Simulation summary

laitakarite (Bi₄Se₃), biaxially strained by +1% in the (0001) plane by SevenNet-0+D3(BJ) (machine-learned potential) (remark: without LO-TO splitting) => highest optical phonon frequency at Γ 149 cm-1
Sr₂ScSbO₆ (space group I4/m, tetragonal) by r2SCAN+D3(BJ) (remark: without LO-TO splitting) => highest optical phonon frequency at Γ 798 cm-1
CaNiSiGe2 (space group I4mm) by PET-OMat-S (machine-learned potential) (remark: without LO-TO splitting) => highest optical phonon frequency at Γ 365 cm-1
MgLuCu₂ (space group Fm3̄m, cubic) by SevenNet-l3i5 (machine-learned potential) (remark: without LO-TO splitting) => highest optical phonon frequency at Γ 231 cm-1
tetradymite-type Sb₂SeTe₂, 2 GPa by r2SCAN+D3(BJ) (remark: without LO-TO splitting) => highest optical phonon frequency at Γ 189 cm-1 [experiment: Sb2SeTe2 (rhombohedral tetradymite-type, R-3m) at ambient pressure: highest zone-centre phonon 168 cm⁻¹ (300 K, polarised micro-Raman)]
SnGeTe₃ (space group R3̄, rhombohedral) by rVV10 (remark: without LO-TO splitting) => highest optical phonon frequency at Γ 174 cm-1
Pd₂Cu₂Sn (space group I4mm, tetragonal) by GGA-PBEsol (remark: without LO-TO splitting) => highest optical phonon frequency at Γ 191 cm-1
In₃GaS₃Se₃ (space group R3, rhombohedral), under biaxial strain of -3% in the (0001) plane, other dimensions fixed by r²SCAN (remark: without LO-TO splitting) => highest optical phonon frequency at Γ 322 cm-1
Sr₂InO₄ (space group I4/mmm, tetragonal) by SevenNet-0 (machine-learned potential) (remark: without LO-TO splitting) => highest optical phonon frequency at Γ 594 cm-1
TiTaW₂ (space group F4̄3m, cubic) by EAM (force field) (remark: without LO-TO splitting) => highest optical phonon frequency at Γ 266 cm-1
Hg₄Se₃Te (space group Cm, monoclinic) by GGA-PBEsol (remark: without LO-TO splitting) => highest optical phonon frequency at Γ 168 cm-1
strontium hexafluoroplumbate(IV) (space group Fm3̄m, cubic) by GGA-PBEsol (remark: without LO-TO splitting) => highest optical phonon frequency at Γ 547 cm-1
NbMo (space group Imma, orthorhombic) by r²SCAN (remark: without LO-TO splitting) => highest optical phonon frequency at Γ 252 cm-1
Cr2Pt3 (space group I4/mmm), on the lattice of V2Pt3 by r²SCAN (remark: doubtful; without LO-TO splitting) => highest optical phonon frequency at Γ 272 cm-1
GeSc₂Te₄ (space group R3̄m, rhombohedral), biaxially strained by +0.5% in the (0001) plane by DFT-LDA (remark: without LO-TO splitting) => highest optical phonon frequency at Γ 250 cm-1
C₂HgN₂S₂ (space group P2₁/c, monoclinic) by r2SCAN+D3(BJ) (remark: without LO-TO splitting) => highest optical phonon frequency at Γ 2191 cm-1 [experiment: C2HgN2S2 (C2/m): highest zone-centre phonon 2112 cm⁻¹ (Raman spectroscopy)]
ZrRuIr₆ (space group P4/mmm, tetragonal) by MACE-MPA-0 (machine-learned potential) (remark: without LO-TO splitting) => highest optical phonon frequency at Γ 198 cm-1
CaBi₂O₆ (space group P3̄1m, trigonal), biaxially strained by -1% in the (0001) plane by GGA-PBEsol (remark: without LO-TO splitting) => highest optical phonon frequency at Γ 567 cm-1
dititanium carbide (space group P3̄m1, trigonal) by r²SCAN (remark: without LO-TO splitting) => highest optical phonon frequency at Γ 619 cm-1
SnGe₃S₂Se₂ (space group R3m, rhombohedral), 3 GPa by GGA-PBEsol (remark: without LO-TO splitting) => highest optical phonon frequency at Γ 258 cm-1
K₃Ag₃As₂ (space group R3̄m, rhombohedral) by GGA-PBEsol (remark: without LO-TO splitting) => highest optical phonon frequency at Γ 243 cm-1
Mn3Pt (space group P63/mmc), on the lattice of Mn3Pb by HSE (remark: without LO-TO splitting) => highest optical phonon frequency at Γ 183 cm-1
hcp Pb (space group P63/mmc) by GGA-PBEsol (remark: without LO-TO splitting) => highest optical phonon frequency at Γ 73 cm-1
YZn₃Ru₂ (space group Cmmm, orthorhombic) by PET-OMat-S (machine-learned potential) (remark: without LO-TO splitting) => highest optical phonon frequency at Γ 275 cm-1
Mg2Zn2SeTe3 (space group Cm), on the lattice of Mg2Zn2STe3 by GGA-PBEsol (remark: without LO-TO splitting) => highest optical phonon frequency at Γ 307 cm-1
CdZnPb₂Bi₄ (space group I4̄, tetragonal) by DFT-LDA (remark: without LO-TO splitting) => highest optical phonon frequency at Γ 169 cm-1
CdHgZn₂S₄ (space group R3m, rhombohedral) by SevenNet-0 (machine-learned potential) (remark: without LO-TO splitting) => highest optical phonon frequency at Γ 303 cm-1
Ca₂AlNO₂ (space group Cmc2₁, orthorhombic) by GGA-PBEsol (remark: without LO-TO splitting) => highest optical phonon frequency at Γ 792 cm-1
KSbS2 (space group P-3m1) by DFT-LDA (remark: without LO-TO splitting) => highest optical phonon frequency at Γ 258 cm-1
Ca₂FeCo₃Si₂P₂ (space group C2, monoclinic), biaxially strained by -2.4% in the (001) plane by r²SCAN (remark: without LO-TO splitting) => highest optical phonon frequency at Γ 431 cm-1
ScAlN2 (space group P-4m2), at 2 GPa by GGA-PBEsol (remark: without LO-TO splitting) => highest optical phonon frequency at Γ 663 cm-1
Mg₂BeSe₃ (space group Cc, monoclinic), in the Mg₂BeS₃ lattice by r²SCAN (remark: without LO-TO splitting) => highest optical phonon frequency at Γ 580 cm-1